{"compound": "Ti4VAl2CN2", "space_group": "#160", "system": "(10-11)-oriented surface", "method": "r2SCAN meta-GGA", "surface energy σ [J m-2]": 2.18}
{"compound": "TiBe15Si16As32", "space_group": "#82", "method": "r2SCAN meta-GGA", "remark": "the magnetic order is undecided", "site magnetic moment (max.) [Bohr magnetons]": 1.22, "saturation magnetisation μ_0M_s [T]": 0.02, "FM stabilisation energy against the most favourable competing order [meV per magnetic atom]": 0.0}
{"compound": "half-Heusler titanium cobalt antimonide", "space_group": "#216", "method": "r2SCAN meta-GGA", "formation energy from the elements [eV per atom]": -0.66}
{"compound": "Ce-Ni-Cu-Al compound CeNi2Cu2Al", "space_group": "#65", "system": "(110)-oriented surface, slab: large", "method": "RPBE", "adsorption energy of atomic carbon at the GGA-RPBE level [eV]": 1.99, "adsorption energy of atomic oxygen at the GGA-RPBE level [eV]": -2.29, "RPBE adsorption energy of C relative to that of O [eV]": 4.279}
{"compound": "ilmenite-type cadmium titanium oxide", "method": "optB86b-vdW", "atomic volume [Å³/atom]": 11.9, "experimental value": "volume 11.85 Å³/atom (diffraction)"}
{"compound": "niobium aluminum carbide (Nb3AlC)", "space_group": "#63", "method": "r2SCAN meta-GGA", "theoretical density [g/cc]": 7.01, "decomposition energy ΔEd (compound minus competing phases) [meV/atom]": 5, "cohesive energy [eV per atom]": 6.62, "density of states at the Fermi level [per eV per atom]": 0.41}
{"compound": "ordered Hg0.8Cd0.2S", "space_group": "#119", "method": "r²SCAN+rVV10", "net spin moment [Bohr magnetons per atom]": 0.00}
{"compound": "Cd5Se4S", "space_group": "P3m1", "system": "Ag on Cd's site", "method": "r²SCAN+rVV10, against HSE06's band edges", "deepest defect level measured from the nearest band edge [eV]": 0.73}
{"compound": "lanthanum oxide (La2O)", "space_group": "#123", "system": "(102)-oriented surface", "method": "r²SCAN+rVV10", "surface energy σ [J m-2]": 1.06}
{"compound": "Nb-Ni compound NbNi3", "space_group": "#59", "system": "(021)-oriented surface, NSP calculation", "method": "r2SCAN meta-GGA", "work function φ [eV]": 4.65}
{"compound": "praseodymium iridium silicide (Pr2IrSi2)", "space_group": "#12", "method": "r2SCAN meta-GGA", "remark": "4f moments left out", "net spin moment [Bohr magnetons per atom]": 0.00}
{"compound": "Ba-Pd-Bi compound Ba3PdBi2", "space_group": "#62", "system": "(100)-oriented surface", "method": "r²SCAN+rVV10", "remark": "may be polar", "surface energy σ [J m-2]": 0.67}
{"compound": "AgMg2AlTe4", "space_group": "I-42m", "method": "G₀W₀@r²SCAN (with r²SCAN's spin-orbit coupling added)", "calculated direct QP gap (G₀W₀+SOC) [eV]": 2.99, "calculated G₀W₀+SOC gap difference Eg(direct) − Eg(fundamental) [eV]": 0.00}
{"compound": "Ge4SiSe6", "space_group": "P1", "system": "no spin", "method": "r²SCAN+rVV10", "formation energy from the elements [eV per atom]": -0.21}
{"compound": "WGe2 (tungsten digermanide)", "space_group": "#62", "method": "r2SCAN meta-GGA", "bulk modulus K [GPa]": 185}
{"compound": "Zr8ON2", "space_group": "C2/m", "system": "(100) surface", "method": "r²SCAN+rVV10", "work function φ [eV]": 3.50}
{"compound": "Ag-Zn-In compound Ag8Zn4In", "space_group": "#12", "method": "r2SCAN meta-GGA", "theoretical density [g/cc]": 9.50, "decomposition energy ΔEd (compound minus competing phases) [meV/atom]": 35, "cohesive energy [eV per atom]": 2.42, "density of states at the Fermi level [per eV per atom]": 0.28}
{"compound": "lithium lutetium sulfide (LiLuS2)", "space_group": "#166", "method": "r²SCAN+rVV10", "formation energy from the elements [eV per atom]": -2.11}
{"compound": "manganese nickel phosphide (MnNiP2)", "space_group": "#26", "method": "r²SCAN+rVV10", "theoretical density [g/cc]": 6.12, "decomposition energy ΔEd (compound minus competing phases) [meV/atom]": 47, "cohesive energy [eV per atom]": 4.38, "density of states at the Fermi level [per eV per atom]": 0.37}
{"compound": "copper scandium rhodium oxide (Cu18Sc17RhO36)", "space_group": "#164", "system": "(10-10)-oriented surface", "method": "r2SCAN meta-GGA", "surface energy σ [J m-2]": 0.91}
{"compound": "Ag2InGaTe2Se2", "space_group": "#5", "method": "r2SCAN meta-GGA", "shear modulus of elasticity [GPa]": 15, "tensile modulus [GPa]": 41}
{"compound": "HgGa4As4Se", "space_group": "#160", "system": "(0001)-oriented surface", "method": "r²SCAN+rVV10", "remark": "may be polar", "surface energy σ [J m-2]": 0.80}
{"compound": "MoGe2", "space_group": "Pnma", "system": "dilute Zn solute", "method": "r2SCAN meta-GGA", "enthalpy of solution of Zn substituting for Ge [eV]": 0.80, "solution energy of Zn on the Ge site at saturation [eV]": 0.85, "ΔV per Zn-for-Ge substitution [Å^3]": -0.4}
{"compound": "Co-Pt compound Co7Pt", "space_group": "#225", "system": "dilute Si solute", "method": "r2SCAN meta-GGA", "E_sol(Si) [eV]": -0.59, "enthalpy of solution of Si at saturation [eV]": 0.78, "Si-induced volume change per dopant atom [Å^3]": -0.2}